Calculated properties

- LaLuNb₂O₈ in No. 8, ε_biax = -1% in the (001) plane: PET-MAD-S 1.6 (machine-learned potential) V/N 13.1 A^3/atom
- AgCuAl₂S₄ in No. 121: PBEsol (remark: without LO-TO splitting) highest-frequency Γ mode without LO–TO splitting 445 cm-1
- SnGeSi₄ in No. 119: PBEsol calculated band-gap energy 0.18 eV
- NiAl4Pb in P4/mmm: PET-OMat-S (machine-learned potential) enthalpy of formation -0.10 eV/atom
- hcp Ru in No. 194, ε_[11̄00] = -1%, uniaxial: EAM (force field) lowest optical-branch frequency at the BZ center (negative for an imaginary mode) 150.0 cm-1
- TaTi₂Mo₉ in No. 71: HSE06 calculated band-gap energy 0.00 eV
- Sn2Ge2SSe3 in R3m, +1.5% uniaxial strain along [11-20]: MACE-MPA-0 (machine-learned potential) (remark: doubtful: it relaxed to a cell whose proportions differ from the given one's by over 8%; without LO-TO splitting) highest-frequency Γ mode without LO–TO splitting 213 cm-1
- Al₄P₃Sb in No. 160: PBEsol (remark: doubtful) κ_ph ∥ c at room temperature 9.467 W m⁻¹ K⁻¹
- SrO₄ in No. 15: vdW-DF2 electronic density of states near the Fermi level (within about 0.4 eV) 1.075 states/eV per atom
- HfTiRuPtSb₂ in No. 9, ε_[010] = +1.6%, uniaxial: DSH+SOC calculated band-gap energy 1.29 eV
- CaIr₂SiPb in No. 107: PBEsol V/N 19.5 A^3/atom
- Y₆P₃TeS₂ in No. 12, +3.38% [100]/[010] shear strain: PBEsol lowest optical-branch frequency at the BZ center (negative for an imaginary mode) 93.41 cm-1
- CsI₂ in No. 12, ε_biax = +2% in the (100) plane: PBEsol E_strained − E_unstrained 1.592 meV/atom, mean in-plane stress (negative in compression) 0.231 GPa
- Sr4OSe3 in R-3m: optPBE-vdW V/N 27.5 A^3/atom
- cuprite (Cu₂O), +1.5% [110]/[001] shear strain: HSE06 (remark: without LO-TO splitting) highest-frequency Γ mode without LO–TO splitting 629 cm-1 [observed: unstrained Cu2O (cuprite, Pn-3m): highest zone-centre phonon 605 cm⁻¹ (single crystal, infrared reflectance with Kramers-Kronig transformation)]
- RuIr₃ in No. 221: PBEsol enthalpy of formation -0.03 eV/atom
- CsNaCd₂P₂ in No. 164: r2SCAN enthalpy of formation -0.43 eV/atom
- Sr₂PtCu₃ in No. 166, at the lattice parameters of Sr₂PtPd₃: r2SCAN electronic density of states near the Fermi level (within about 0.2 eV) 0.471 states/eV per atom, direction-averaged Drude plasma frequency 3.100 eV, ab-plane unscreened plasma frequency 2.669 eV, c-axis unscreened plasma energy 3.819 eV, directionally averaged resistivity–mean free path product 23.55 10⁻¹⁶ Ω m², ρ_0λ within the basal plane 29.36 10⁻¹⁶ Ω m²
- IrWO₅ in No. 38: PBEsol V/N 12.9 A^3/atom
- SrRhGa in No. 129, ε_biax = +0.75% in the (001) plane: HISS (remark: without LO-TO splitting) highest-frequency Γ mode without LO–TO splitting 234 cm-1
- Al₃BP₃As in No. 25: BEEF-vdW V/N 19.1 A^3/atom
- Mg₃SnO in No. 221: rMS-RPBEl enthalpy of formation -1.01 eV/atom
- InGaPSb in P3m1: LDA lowest optical-branch frequency at the BZ center (negative for an imaginary mode) 43.71 cm-1
- Al₃GaO₆ in No. 7, ε_[010] = +2%, uniaxial: PET-OMat-S (machine-learned potential) V/N 9.0 A^3/atom